ClLiO4 in Pnma by PET-OMATPES (a learned potential that was trained on r2SCAN), at its own relaxed structure and not DFT's => atomic volume 11.5 Å³ per atom [experimental value: volume 12.05 Å³/atom (diffraction)]
Cl3Er in C2/m by revPBE (remark: it relaxed far from the starting structure) => atomic volume 44.9 Å³ per atom
half-Heusler NiSnTi by vdW-DF2 => atomic volume 18.8 Å³ per atom [experimental value: volume 17.44 Å³/atom (diffraction)]
monoclinic GaTe in C2/m by LDA => atomic volume 28.4 Å³ per atom [experimental value: volume 29.94 Å³/atom (diffraction)]